Computed values

Calculations on cubic AuNi4Ti (space group F-43m) (under an applied pressure of 5 GPa) with SCAN yield a density of states within about 0.2 eV of the Fermi level of 0.598 states/eV per atom. With PBEsol, we obtain for trigonal Mo2C (space group P-31m) a density of states within about 0.2 eV of the Fermi level of 0.647 states/eV per atom. With LDA, we obtain for rock-salt YSe (space group Fm-3m) a density of states within about 0.2 eV of the Fermi level of 0.519 states/eV per atom, a mean Fermi velocity of 8.133 10⁵ m/s, a shear modulus (Hill average) of 37.75 GPa, a Young's modulus (Hill average) of 99.83 GPa, an elastic constant C11 of 239.8 GPa and an elastic constant C12 of 20.47 GPa. With r2SCAN, we obtain for tetragonal Zn5CoZr (space group P4/mmm) (-2.4% (001) biaxial strain, out-of-plane dimension fixed) a density of states within about 0.2 eV of the Fermi level of 0.602 states/eV per atom, an energy relative to the unstrained cell of 14.59 meV/atom and a mean in-plane stress, positive in tension of -6.083 GPa. Calculations on orthorhombic PdNO2F6 (space group Cmmm) with r²SCAN+D3(BJ) yield a density of states within about 0.2 eV of the Fermi level of 0.517 states/eV per atom, a spin polarisation near the Fermi level of -92.32 % and a largest spin moment on one atom of 0.390 μB. With HSE12, we obtain for Cr3Si-type Nb3Si (biaxial ε∥ = +2.4%, (111) plane) a density of states within about 0.2 eV of the Fermi level of 0.819 states/eV per atom. Calculations on orthorhombic TiW2 (space group Cmcm) (in the W2Mo lattice) with r²SCAN+SOC yield a density of states within about 0.2 eV of the Fermi level of 0.872 states/eV per atom. With MS-B86bl, we obtain for BaLaSn2O6 (space group P4/mmm) (remark: doubtful) a density of states within about 0.2 eV of the Fermi level of 0.339 states/eV per atom. Calculations on tetragonal TaAsSe (space group P4/nmm) (in the UAsSe lattice) with mBEEF yield a density of states within about 0.2 eV of the Fermi level of 0.728 states/eV per atom. With HSE06, we obtain for hexagonal AlZn2Ni (space group P6_3/mmc) a density of states within about 0.2 eV of the Fermi level of 0.196 states/eV per atom. With r²SCAN+rVV10, we obtain for orthorhombic ordered Sn0.5Si0.5C (space group Pmm2) a density of states within about 0.2 eV of the Fermi level of 0.303 states/eV per atom. Calculations on tetragonal Ir2BaB2 (space group I4/mmm) with MS-PBEl yield a density of states within about 0.2 eV of the Fermi level of 0.250 states/eV per atom. Calculations on Ca6Mg2CN (space group P4/mmm) with optPBE-vdW yield a density of states within about 0.2 eV of the Fermi level of 0.917 states/eV per atom. Calculations on rhombohedral Pd3IrY2 (space group R-3m) with PBEsol yield a density of states within about 0.2 eV of the Fermi level of 0.759 states/eV per atom. Calculations on tetragonal InAuPd2 (space group P4/mmm) with AM05 yield a density of states within about 0.2 eV of the Fermi level of 0.179 states/eV per atom and a mean Fermi velocity of 6.323 10⁵ m/s. Calculations on tetragonal ZnMnSrSb (space group P4/nmm) with r2SCAN (remark: not the ground state) yield a density of states within about 0.2 eV of the Fermi level of 0.736 states/eV per atom, a spin polarisation near the Fermi level of -9.02 % and a largest spin moment on one atom of 3.280 μB. With LDA, we obtain for famatinite Cu3SbS4 (space group I-42m) (+1.6% uniaxial strain along [110], other dimensions held) a density of states within about 0.2 eV of the Fermi level of 0.194 states/eV per atom. Calculations on Sc4PtNi2Al (space group R-3m) (-1% biaxial strain in the (0001) plane) with SG4 yield a density of states within about 0.2 eV of the Fermi level of 0.688 states/eV per atom, an energy relative to the unstrained cell of 2.189 meV/atom and a mean in-plane stress, positive in tension of -2.044 GPa. With MS-B86bl, we obtain for tetragonal PdUAs2 (space group P4/nmm) a density of states within about 0.2 eV of the Fermi level of 1.403 states/eV per atom, a spin polarisation near the Fermi level of 78.47 % and a largest spin moment on one atom of 1.406 μB. Measurements on it find an ordered moment of 1.69 μB (for U, 8.7 K, neutron diffraction). Calculations on W2MoCo3 (space group Pmm2) (+1.2% biaxial strain in the (010) plane) with HISS (remark: doubtful: the k-mesh, or the interpolation on it, may be too coarse) yield a density of states within about 0.2 eV of the Fermi level of 0.627 states/eV per atom. With r2SCAN, we obtain for alpha-Fe (biaxial ε∥ = +1%, (110) plane) a density of states within about 0.2 eV of the Fermi level of 0.639 states/eV per atom, a mean Fermi velocity of 5.062 10⁵ m/s, a spin polarisation near the Fermi level of -65.28 % and a largest spin moment on one atom of 2.822 μB. In experiments on unstrained Fe (Im-3m), the ordered moment is 2.2 μB (for Fe, neutron scattering). Calculations on tetragonal Cu2Pt3Mo (space group P4/mmm) (+1% (001) biaxial strain, out-of-plane dimension fixed) with PBEsol+SOC yield a density of states within about 0.2 eV of the Fermi level of 0.685 states/eV per atom. With r2SCAN, we obtain for B2 AlRh (space group Pm-3m) (biaxial ε∥ = +1%, (110) plane) a density of states within about 0.2 eV of the Fermi level of 0.278 states/eV per atom, a mean Fermi velocity of 5.632 10⁵ m/s, an energy relative to the unstrained cell of 3.099 meV/atom and a mean in-plane stress, positive in tension of 3.796 GPa. With PBEsol, we obtain for TaCo2 (space group Fd-3m) (+0.75% biaxial strain in the (001) plane) a density of states within about 0.2 eV of the Fermi level of 1.406 states/eV per atom, a spin polarisation near the Fermi level of -17.50 %, a largest spin moment on one atom of 0.321 μB, an energy relative to the unstrained cell of 1.883 meV/atom and a mean in-plane stress, positive in tension of 3.252 GPa. With r2SCAN, we obtain for orthorhombic BiSc4Te3 (space group Pmmm) (in the Sc4BiSe3 lattice) a density of states within about 0.2 eV of the Fermi level of 0.526 states/eV per atom. Calculations on tetragonal IrNb (space group P4/mmm) with r2SCAN yield a density of states within about 0.2 eV of the Fermi level of 0.777 states/eV per atom and a mean Fermi velocity of 6.415 10⁵ m/s. Calculations on hexagonal GaAu2Mg (space group P6_3/mmc) with r2SCAN yield a density of states within about 0.2 eV of the Fermi level of 0.206 states/eV per atom. With OFR2, we obtain for Ni5Sn (space group C2/m) a density of states within about 0.2 eV of the Fermi level of 1.244 states/eV per atom. With PBEsol, we obtain for cubic InCuAu2 (space group Fm-3m) a density of states within about 0.2 eV of the Fermi level of 0.262 states/eV per atom and a mean Fermi velocity of 13.32 10⁵ m/s. With LDA, we obtain for cubic PdRuTi6 (space group Pm-3) a density of states within about 0.2 eV of the Fermi level of 1.348 states/eV per atom. With optB88-vdW, we obtain for CdI2-type TiTe2 a density of states within about 0.2 eV of the Fermi level of 0.501 states/eV per atom and a mean Fermi velocity of 3.561 10⁵ m/s. Calculations on Mn2CoPt2Pd3 (space group Amm2) (at 20 GPa) with MS-B86bl yield a density of states within about 0.2 eV of the Fermi level of 0.630 states/eV per atom, a spin polarisation near the Fermi level of 15.02 % and a largest spin moment on one atom of 3.725 μB.